KSbO2 (C2/c) was studied in HSE06 hybrid DFT, where its calculated band gap equals 2.93 eV.
As measured, CrBr3 (R-3) has an optical gap of 1.68 eV (4.2 K, optical absorption). Within r²SCAN+rVV10, rhombohedral CrBr3 is found to have a calculated band gap of 2.02 eV.
Within DD-r²SCANH with spin-orbit coupling, Be2SnGeP4 (I-4) is found to have a calculated band gap of 1.63 eV.
InSb2Se3 (P-3m1) was studied in HSE06 hybrid DFT, where its calculated band gap equals 0.25 eV.
Cu2MgSiSe4 (Pmn21) was studied in HSE06 hybrid DFT, where its calculated band gap equals 2.15 eV.
AgCuHgSiS4 (I-4) was studied in HSE06 hybrid DFT, where its calculated band gap equals 1.50 eV.
Within an optimally tuned hybrid with spin-orbit coupling, Ag2In2Se3S (C2) is found to have a calculated band gap of 1.43 eV.
HgInAlO4 (Imma) was studied in HSE06 hybrid DFT, where its calculated band gap equals 2.02 eV.
Within GW (G0W0@r²SCAN), Mg2TiSn(SO4)6 (R3) (start: r²SCAN) is found to have a calculated band gap of 5.76 eV.
SrFeIrO6 (P312) was studied in HSE06 hybrid DFT, where its calculated band gap equals 1.36 eV.
Within GW (G0W0@r²SCAN), La3Sb5O12 (I-43m) (start: r²SCAN) is found to have a calculated band gap of 5.12 eV.
Within HSE06 hybrid DFT, Ba8La15TiO32 (C2/m) is found to have a calculated band gap of 2.07 eV.